Simulation summary

We ran DFT-LDA on TaTe2 (tantalum telluride) [R-3m] (-3% uniaxial strain parallel to [11-20]) and found that its density of states within about 0.2 eV of the Fermi energy is 0.684 states/eV per atom, its average Fermi velocity is 4.725 10⁵ m/s, its strain energy per atom is 7.236 meV/atom and its uniaxial stress (+ tensile, − compressive) is -3.061 GPa.
When ordered TiSi0.5Ge0.5 [C2/m] (+2% biaxial strain parallel to (001), zero out-of-plane strain) is calculated with DFT (PBEsol) (remark: doubtful), the average Fermi velocity is 3.584 10⁵ m/s.
We ran r2SCAN meta-GGA on LiBiTeO6 [Imma] (+1.5% biaxial strain parallel to (001), zero out-of-plane strain) and found that its calculated minimum vertical band gap is 0.619 eV.
We ran DFT (PBEsol) on β-quartz GeO2 (under an applied pressure of 4 GPa) and found that its me* is 0.40 m0.
When TaMoCN [R3m] is calculated with AM05 (remark: doubtful: it includes the strain energy of another functional's geometry), the enthalpy of formation is -0.51 eV per atom.
When HfTi2MoSi4 (hafnium titanium molybdenum silicide) [Pmmm] is calculated with PET-OMAD-S (machine-learned potential), the mean atomic volume is 14.9 A^3/atom.
We ran DFT (PBEsol) on ordered Sc0.75In0.25N [C2/m] ((001) in-plane biaxial strain of +2.25%) and found that its harmonic average of the effective mass of holes over crystal directions is 0.544 m0.
When TaTi3Zn2Si2 [Cmcm] is calculated with PET-MAD-S 1.6 (machine-learned potential), the mean atomic volume is 14.9 A^3/atom.
We ran DFT (PBE) on LiNbO3-type MgSiO3 (-1.5% uniaxial strain parallel to [0001]) (remark: without LO-TO splitting) and found that its ω_max(Γ) is 821 cm-1. Experiment gives unstrained MgSiO3 (R-3) a highest zone-centre phonon of 802 cm⁻¹ (powder, 293 K, Raman spectroscopy).
We ran PET-MAD-S 1.6 (machine-learned potential) on 8H-ZnS [P63mc] ((10-10) in-plane biaxial strain of +1%) and found that its strain energy per atom is 1.714 meV/atom and its mean in-plane stress σ∥ (positive = tensile) is 1.361 GPa.
When ZrNbTa2Si2 (zirconium niobium tantalum silicide) [Amm2] (under an applied pressure of 6 GPa) is calculated with DFT-LDA, the mean atomic volume is 16.0 A^3/atom.
When Al2NiAg [R3m] (on the lattice of Co2NiAg) is calculated with DFT (PBEsol), the ρ0λ within the basal plane is 8.565 10⁻¹⁶ Ω m² and the ρ0λ along c is 9.957 10⁻¹⁶ Ω m².